Formula & Space group & System & Functional & Remark & Result & observed \\
\hline
Nb2Cu & P63/mmc & at 10 GPa & DFT (LDA) & - & density of states within about 0.2 eV of the Fermi level 0.835 states/eV per atom & - \\
Be$_2$Zn$_5$S$_5$Se$_2$ & #160 & - & DFT-r2SCAN & - & density 4.146 g/cm³; mean distance to the nearest neighbour 2.265 Å; lattice constant a 3.765 Å; lattice constant c 64.92 Å; mean distance from the Be site to its 4 nearest neighbours 2.232 Å & - \\
Au2SnSb & P-6m2 & - & PET-OMat-S (machine-learned potential) & - & formation energy -0.1 eV/atom & - \\
Ti$_3$NbC$_2$N$_2$ & #160 & under uniaxial strain of -1.5% in the [11$\bar{2}$0] direction & PET-OMat-S (machine-learned potential) & - & energy relative to the unstrained cell 2.696 meV/atom; uniaxial stress, positive in tension -5.692 GPa & - \\
Ta$_6$W$_5$Al & #71 & - & MACE-MPA-0 (machine-learned potential) & - & volume 17 Å³/atom & - \\
Ag$_2$HfSeO$_6$ & #225 & lattice parameters set to Ag$_2$HfTeO$_6$ values & DFT (LDA) & - & calculated smallest direct gap 0.741 eV & - \\
IrCuAl2 & Cmme & - & DFT-r2SCAN & - & lattice constant a 5.072 Å; lattice constant b 8.055 Å; lattice constant c 5.203 Å; density 9.677 g/cm³; mean distance to the nearest neighbour 2.543 Å; shortest distance from Al to its first shell of neighbours 2.536 Å & a = 5.065 Å (X-ray powder diffraction, on the paper's own axes) \\
In2Cu3SnSb3 & Cm & - & DFT-PBEsol & - & calculated band gap 0.0 eV & - \\
Ca2Nb2SnGe & Cmcm & -1% uniaxial strain along [010] & SevenNet-l3i5 (machine-learned potential) & - & volume 23 Å³/atom & - \\
NaSeO4 & P-1 & - & RS-DDH & - & calculated band gap 7.1 eV & - \\
BaSr$_3$Au$_4$Si$_4$ & #12 & - & vdW-DF2 & - & formation energy -0.6 eV/atom & - \\
YAgAl & P-62m & - & N12 & - & density of states within about 0.2 eV of the Fermi level 0.628 states/eV per atom; energy relative to the Imm2 structure 26.67 meV/atom & - \\
BaAu$_2$Al$_2$ & #129 & at a pressure of 1 GPa & DFT-r2SCAN & - & lattice constant a 4.600 Å; lattice constant c 10.57 Å; density 8.689 g/cm³; mean distance to the nearest neighbour 2.812 Å; shortest distance from Au to its first shell of neighbours 2.628 Å; longest distance from Au to its first shell of neighbours 2.692 Å & - \\
BaSbAs$_2$ & #12 & at a pressure of 4 GPa & DFT-r2SCAN & - & lattice constant a 10.10 Å; lattice constant b 7.800 Å; lattice constant c 6.090 Å; density 6.132 g/cm³; mean distance to the nearest neighbour 2.687 Å; shortest distance from As to its first shell of neighbours 2.439 Å & - \\
SrPdFeSb$_2$ & #22 & - & PET-OMat-S (machine-learned potential) & - & formation energy -0.5 eV/atom & - \\
CuLuTe2 & R-3m & - & DFT-r2SCAN & - & hole mass (harmonic mean over directions) 0.240 m_e & - \\
Rb$_3$FeO$_4$ & #139 & - & MACE-MPA-0 (machine-learned potential) & - & shear modulus (Hill average) 16.19 GPa; Young's modulus (Hill average) 40.60 GPa; elastic constant C11 63.07 GPa; elastic constant C12 12.02 GPa; elastic constant C13 12.88 GPa; elastic constant C33 47.54 GPa & - \\
In$_3$Ga$_2$Sb$_5$ & #119 & - & DFT-PBEsol & - & volume 32 Å³/atom & - \\
Zr$_3$NbMg$_2$C$_2$ & #156 & - & N12 & - & formation energy -0.4 eV/atom & - \\
LaTa$_2$Sn$_2$ & #139 & - & DFT (LDA) & doubtful: it includes the strain energy of another functional's geometry & formation energy -0.3 eV/atom & - \\
Co$_2$ZnGa & #139 & - & DFT-PBEsol & - & volume 12 Å³/atom & - \\
CdSnSeTe & - & two-dimensional structure & MS2 & doubtful & electron affinity 4.5 eV & - \\
chromium phosphate & #63 & at a pressure of 15 GPa & DFT-PBEsol & doubtful: two programs disagree under PBEsol & largest spin moment on one atom 2.771 μB & CrPO4 (Cmcm) at ambient pressure: ordered moment 2.55 μB (for Cr, 5 K, powder neutron diffraction) \\
Sc2AsSb & R-3m & - & LDA (VWN) & doubtful: it includes the strain energy of another functional's geometry & energy relative to the P63/mmc structure 4.31 meV/atom & - \\
TiSn$_2$Se$_3$S$_3$ & #146 & - & PET-OMat-S (machine-learned potential) & doubtful: it includes the strain energy of another functional's geometry & formation energy -0.6 eV/atom & - \\
TaHf$_2$S$_3$Se$_3$ & #8 & lattice parameters set to TaPt$_2$S$_3$Se$_3$ values & mBEEF & - & density of states within about 0.2 eV of the Fermi level 0.292 states/eV per atom & - \\
Cr$_2$Mn$_3$Al & #123 & at a pressure of 10 GPa & WC & - & density of states within about 0.2 eV of the Fermi level 0.675 states/eV per atom & - \\
AcInOSe$_2$ & #129 & - & DFT-PBEsol & - & electron effective mass 0.90 m_e & - \\
MgSc$_2$HfO$_6$ & #148 & - & DFT-HSE06 & - & volume 12 Å³/atom & - \\
SrPtS$_2$O & #63 & - & DFT-r2SCAN & - & volume 20 Å³/atom & - \\
SrAuSn$_2$Ge & #107 & - & PET-OMAD-S (machine-learned potential) & without LO-TO splitting & highest zone-center phonon 204 cm-1 & - \\
Zr$_8$W & #139 & -1% isotropic strain within the (001) plane & PET-MAD-S 1.6 (machine-learned potential) & - & volume 22 Å³/atom & - \\